r2SCAN meta-GGA predicts that tetragonal SrCeN2 [I41/amd, no. 141] has a volume per atom of 17.3 Å3/atom. Measurements on SrCeN2 (R-3m) find a volume of 17.00 Å³/atom (diffraction).
r2SCAN meta-GGA gives monoclinic LiBe5H11 [P21/c, no. 14] a magnetic moment of 0.00 μB per atom.
GGA-PBE predicts that orthorhombic Rh2Te3 [Pbcn, no. 60] has a bulk modulus of 104 GPa.
r²SCAN+U gives monoclinic TiVO4 [Pc, no. 7] a theoretical density of 4.96 g/cm3.
r²SCAN+rVV10 predicts that NaZrO(AsO4) [C2/c] has a bulk modulus of 76 GPa.
r2SCAN meta-GGA gives tetragonal BaPdO2 [P4/mmm, no. 123] a formation energy of -1.76 eV atom⁻¹.
a fit to the RPA's screening (on r²SCAN's bands) gives orthorhombic LaLuS3 [Cmcm, no. 63] a screening wave vector of 1.31 Å⁻¹.
r2SCAN meta-GGA predicts that tetragonal TiW2O6 [P42/mnm, no. 136] has a theoretical density of 8.69 g/cm3, an energy relative to the most stable decomposition products of 61 meV atom⁻¹, a cohesive energy (E_coh) of 6.63 eV atom⁻¹ and a total density of states (TDOS) at E_F of 0.32 per eV per atom.
GGA-PBE gives NaLu4O4I5 [Pm] a theoretical density of 5.63 g/cm3, an energy relative to the most stable decomposition products of 45 meV atom⁻¹ and a cohesive energy (E_coh) of 5.01 eV atom⁻¹.
r²SCAN+U predicts that tetragonal CoF3 (cobalt(III) fluoride) [I4/m, no. 87] has a volume per atom of 13.3 Å3/atom. When CoF3 (R-3c) is measured, the volume is 12.09 Å³/atom (diffraction).
r2SCAN meta-GGA gives tetragonal NaSrIn8 [P4/mmm, no. 123] a formation energy of -0.28 eV atom⁻¹.
r2SCAN meta-GGA predicts that m-zirconium oxide has a theoretical density of 5.78 g/cm3, an energy relative to the most stable decomposition products of -364 meV atom⁻¹ and a cohesive energy (E_coh) of 7.53 eV atom⁻¹. In experiments on it, the density is 5.7 g/cm³ (monoclinic) and the cohesive energy is 7.59 eV per atom (atomization enthalpy at 298 K, from measured heats, thermochemical cycle).
an optimally tuned hybrid with spin-orbit coupling gives Na2HgO2 [I4/mmm] a calculated band gap E_g of 3.77 eV.
r2SCAN meta-GGA gives Mg2SeS [R-3m] a theoretical density of 3.48 g/cm3, an energy relative to the most stable decomposition products of 19 meV atom⁻¹ and a cohesive energy (E_coh) of 3.78 eV atom⁻¹.
GGA-PBE gives tetragonal MnAlSi [P4mm, no. 99] a theoretical density of 4.97 g/cm3, an energy relative to the most stable decomposition products of 58 meV atom⁻¹, a cohesive energy (E_coh) of 4.32 eV atom⁻¹ and a total density of states (TDOS) at E_F of 0.25 per eV per atom.
GGA-PBE gives orthorhombic Gd6ZnAl3 [Cmm2, no. 35] a formation energy of -0.32 eV atom⁻¹.
PBE0 predicts that rhombohedral RbF3 [R-3m, no. 166] has a formation energy of -1.33 eV atom⁻¹.
r2SCAN meta-GGA predicts that tetragonal Ni6GaSe2 [I4mm, no. 107] has a formation energy of -0.27 eV atom⁻¹.
GGA-PBE gives cubic SmZn5 [F-43m, no. 216] (remark: 4f moments left out) a magnetic moment of 0.00 μB per atom.
r²SCAN+rVV10 gives Rb2HgBr4 [P21/m] a bulk modulus of 12 GPa.
r2SCAN meta-GGA predicts that cubic TiF3 (titanium(III) fluoride) [Pm-3m, no. 221] has a magnetic moment of 0.25 μB per atom.
r2SCAN meta-GGA predicts that tetragonal ZnCo4O5 [I-4, no. 82] has a current spin polarization P (maximized over direction) of 0.0 %, a maximum altermagnetic spin splitting of 0.00 eV, a mean altermagnetic spin-splitting energy ⟨ΔE⟩ of 0.000 eV and an E(lowest non-altermagnetic order) − E(lowest altermagnetic order) of 0.0 meV per magnetic atom.
r²SCAN+U gives monoclinic Na7V2F11 [C2/m, no. 12] a largest atom-resolved magnetic moment of 2.21 μ_B, a net magnetization of 0.00 T and a ferromagnetic stabilization energy relative to the lowest competing magnetic order of -11 meV per magnetic atom.
HSE06 hybrid DFT predicts that Dy2B4O9 [P-1] (remark: 4f levels left out) has a calculated band gap E_g of 7.51 eV.